Calculated properties

| Formula | Symmetry | experimental value | Theory | Remark | Result |
|---|---|---|---|---|---|
| CuS$_{2}$Y | Pnma | - | r2SCAN+rVV10 | without LO-TO splitting | highest zone-center phonon 380 cm-1 |
| H$_{2}$NiO$_{2}$ | Cm | H2NiO2 (P-3m1): volume 7.80 Å³/atom (293 K, diffraction) | r²SCAN | - | volume 7.4 Å³/atom |
| PbLa2S4 | I-42d | - | r2SCAN+rVV10 | - | calculated least direct gap 2.62 eV |
| BiCsF$_{4}$ | P2$_{1}$ | - | rev-vdW-DF2 | - | volume 20.0 Å³/atom |